Simulation summary

HSE06 hybrid DFT run on Sc4CoZnGa2 (space group R-3m, #166), Ga_Sc^{0} (14-fold site), 32-atom host supercell finished: average DOS within approximately ±0.4 eV of the Fermi level = 0.361 states/eV per atom, spin polarisation of the electronic states near the Fermi level = -1.92 %, total spin magnetic moment of the cell = 2.822 μB, largest local magnetic moment (spin contribution) = 1.903 μB
HSE06 hybrid DFT run on B2 TiRu, Ni_Ru, 1 out of 16 finished: average DOS within approximately ±0.4 eV of the Fermi level = 0.290 states/eV per atom
vdW-DF3-opt1 run on VW2CN2 (space group P3m1), neutral O interstitial, 24-atom cell finished: average DOS within approximately ±0.4 eV of the Fermi level = 0.366 states/eV per atom
HSE06 hybrid DFT run on Ba2Pd6AlB (space group C2/m, #12) finished: average DOS within approximately ±0.4 eV of the Fermi level = 0.315 states/eV per atom
r2SCAN meta-GGA run on epsilon-Au3In finished: average DOS within approximately ±0.4 eV of the Fermi level = 0.319 states/eV per atom
r2SCAN meta-GGA run on MgFeIr2 (space group Fm-3m, #225) finished: average DOS within approximately ±0.4 eV of the Fermi level = 0.488 states/eV per atom, spin polarisation of the electronic states near the Fermi level = 38.67 %, largest local magnetic moment (spin contribution) = 3.426 μB
DFT (PBEsol) run on NiO (space group Fm-3m, #225) (remark: not the ground state) finished: average DOS within approximately ±0.4 eV of the Fermi level = 0.904 states/eV per atom, largest local magnetic moment (spin contribution) = 0.806 μB; vs measured: ordered moment 1.94 μB (for Ni, at 2 K, by neutron diffraction, on a powder)
DFT (PBEsol) run on K3ScTa2O9 (space group P-3m1, #164), V_O^{0} (next to 2 Ta), 30-atom host supercell finished: average DOS within approximately ±0.4 eV of the Fermi level = 0.353 states/eV per atom
HSE06 hybrid DFT run on LaRh4In6 (space group I-42m, #121) finished: average DOS within approximately ±0.4 eV of the Fermi level = 0.452 states/eV per atom
HSE06 hybrid DFT run on La2Pt4GeSi3 (space group P-4m2, #115), Pt_Si^{0} (5-fold site), 30-atom host supercell finished: average DOS within approximately ±0.4 eV of the Fermi level = 0.366 states/eV per atom
HSE06 hybrid DFT run on Ir7Cu (space group Fm-3m), neutral Cu vacancy, 32-atom cell finished: average DOS within approximately ±0.4 eV of the Fermi level = 0.843 states/eV per atom
DFT-LDA run on Sn3Te4 (space group R-3m, #166), Ne_i^{0}, 28-atom host supercell (remark: doubtful) finished: average DOS within approximately ±0.4 eV of the Fermi level = 0.524 states/eV per atom
SOGGA run on CoPt7Ge4 (space group Pm) finished: average DOS within approximately ±0.4 eV of the Fermi level = 0.372 states/eV per atom
r2SCAN meta-GGA run on ScZr3Rh12 (space group P4/mmm, #123), V_Rh^{0} (site 3 of 5), 32-atom host supercell finished: average DOS within approximately ±0.4 eV of the Fermi level = 0.861 states/eV per atom
vdW-DF3-opt2 run on ScRhAu2 (space group I-4m2, #119), Pd_Au (site 2 of 2), 1 out of 16 finished: average DOS within approximately ±0.4 eV of the Fermi level = 0.523 states/eV per atom
DFT (PBEsol) run on ScHf2Pt9 (space group P4/mmm, #123), W_Hf, 1 out of 8 finished: average DOS within approximately ±0.4 eV of the Fermi level = 0.312 states/eV per atom
r2SCAN meta-GGA run on La2MnZnN (space group P4/mmm, #123), Zn_La^{0}, 30-atom host supercell finished: average DOS within approximately ±0.4 eV of the Fermi level = 0.597 states/eV per atom, total spin magnetic moment of the cell = 0.001 μB, largest local magnetic moment (spin contribution) = 3.180 μB
HSE06 hybrid DFT run on GaAl2N2P (space group P3m1, #156), Pb_Al (site 3 of 4), 1 out of 16 finished: average DOS within approximately ±0.4 eV of the Fermi level = 0.065 states/eV per atom
r2SCAN+SOC run on 2H-Ag, Zr_Ag, 1 out of 36 finished: average DOS within approximately ±0.4 eV of the Fermi level = 0.329 states/eV per atom
HISS run on LaTi2Rh2 (space group I4/mmm, #139), V_Ti^{0}, 25-atom host supercell finished: average DOS within approximately ±0.4 eV of the Fermi level = 0.724 states/eV per atom
HSEsol run on La5AgPb3 (space group P63/mcm, #193), Ba_La (14-fold site), 1 out of 20 finished: average DOS within approximately ±0.4 eV of the Fermi level = 0.695 states/eV per atom
r2SCAN meta-GGA run on Y3PdAg2 (space group P4/mmm, #123), Ni_Pd, 1 out of 4 finished: average DOS within approximately ±0.4 eV of the Fermi level = 0.693 states/eV per atom
DFT (PBEsol) run on TaMo2MnRu2 (space group I4/mmm, #139) finished: average DOS within approximately ±0.4 eV of the Fermi level = 1.080 states/eV per atom, Voigt–Reuss–Hill shear modulus = 73.08 GPa, E_VRH = 201.7 GPa, isotropic Poisson ratio (VRH) = 0.380, vL (polycrystal) = 5.565 km/s, speed of sound (shear waves, polycrystal) = 2.447 km/s
DFT (PBEsol) run on WPt9Cu2 (space group P4/mmm, #123), Ni_Cu, 1 out of 8 finished: average DOS within approximately ±0.4 eV of the Fermi level = 0.962 states/eV per atom, spin polarisation of the electronic states near the Fermi level = -3.80 %